Simulation summary

According to Tersoff (force field), GeSi₃ [No. 115] (biaxially strained by +3.6% in the (100) plane, cell otherwise fixed) (remark: without LO-TO splitting) has a highest phonon wavenumber at q = 0 (without LO–TO splitting) of 478 cm⁻¹. Experimentally, Si0.75Ge0.25 (diamond-type random alloy, Fd-3m) has a highest zone-centre phonon of 502 cm⁻¹ (film, 300 K, Raman scattering).

According to PBEsol, hexagonal silver oxide [No. 164] (biaxially strained by +4.5% in the (0001) plane, cell otherwise fixed) (remark: without LO-TO splitting) has a highest phonon wavenumber at q = 0 (without LO–TO splitting) of 264 cm⁻¹. As measured, unstrained Ag2O (Pn-3m) has a highest zone-centre phonon of 540 cm⁻¹ (powder, 300 K, far-infrared absorption).